Simulation summary

compound	space group	functional	result	experimental value
Sc2AlInN4	Pmmm	DFT (LDA)	density 5.644 g/cm³; mean distance to the nearest neighbour 2.133 Å; lattice constant a 3.075 Å; lattice constant b 4.425 Å; lattice constant c 6.222 Å; mean distance from Sc to its 6 nearest neighbours 2.197 Å	-
Ca2MgPbGe2	P-4m2	DFT-PBE	density 4.442 g/cm³; mean distance to the nearest neighbour 3.008 Å; mean distance from Mg to its 4 nearest neighbours 2.966 Å; mean distance from Pb to its 4 nearest neighbours 3.090 Å	-
GeCSi3	Cm	DFT-PBEsol	density 3.450 g/cm³; mean distance to the nearest neighbour 2.028 Å; lattice constant a 12.00 Å; lattice constant b 3.557 Å; lattice constant c 8.765 Å; β of the conventional cell 119.6 °	-
L12 PdAu3	-	DFT-PBE	density 16.60 g/cm³; mean distance to the nearest neighbour 2.911 Å; lattice constant a 4.116 Å; mean distance from Pd to its 12 nearest neighbours 2.911 Å; mean distance from Au to its 12 nearest neighbours 2.911 Å	-
zircon GdVO4	-	DFT-PBE	density 5.357 g/cm³; mean distance to the nearest neighbour 1.828 Å; lattice constant a 7.278 Å; lattice constant c 6.370 Å; mean distance from Gd to its 8 nearest neighbours 2.420 Å	density = 5.48 g/cm³ (zircon, single crystal), a = 7.21, c = 6.346 Å (298 K, powder XRD)
LaYScAlO6	I-4	DFT-PBEsol	density 5.737 g/cm³; mean distance to the nearest neighbour 2.006 Å; lattice constant a 5.434 Å; lattice constant c 7.759 Å; mean distance from Al to its 6 nearest neighbours 1.897 Å; mean distance from Sc to its 6 nearest neighbours 2.052 Å	-
Ag2AlGaTe4	I-4	DFT-PBE	density 5.416 g/cm³; mean distance to the nearest neighbour 2.700 Å; lattice constant a 6.409 Å; lattice constant c 12.29 Å; mean distance from Al to its 4 nearest neighbours 2.660 Å; mean distance from Ga to its 4 nearest neighbours 2.680 Å	-
Ti2Co2SbAs	P-4m2	DFT-PBE	density 7.149 g/cm³; mean distance to the nearest neighbour 2.481 Å; mean distance from Sb to its 4 nearest neighbours 2.527 Å; mean distance from As to its 4 nearest neighbours 2.458 Å	-
CsRbAg2F6	I422	DFT-r2SCAN	density 5.357 g/cm³; mean distance to the nearest neighbour 2.323 Å; lattice constant a 6.245 Å; lattice constant c 8.711 Å; mean distance from Cs to its 12 nearest neighbours 3.109 Å; mean distance from Rb to its 12 nearest neighbours 3.109 Å	-
Cs2Zn2Cl3Br3	P-6m2	DFT-PBE	density 3.880 g/cm³; mean distance to the nearest neighbour 2.805 Å; lattice constant a 7.608 Å; lattice constant c 6.341 Å; mean distance from Zn to its 6 nearest neighbours 2.573 Å	-
A15 Nb3Pt	Pm-3n	DFT-PBE	density 11.30 g/cm³; mean distance to the nearest neighbour 2.668 Å; lattice constant a 5.183 Å; mean distance from Pt to its 12 nearest neighbours 2.897 Å	density = 11.5 g/cm³, a = 5.155 Å (A15)
In4B4N4AsP3	P3m1	DFT-PBEsol	density 5.396 g/cm³; mean distance to the nearest neighbour 1.819 Å; lattice constant a 6.726 Å; lattice constant c 5.706 Å; mean distance from P to its 3 nearest neighbours 2.052 Å; mean distance from As to its 3 nearest neighbours 2.145 Å	-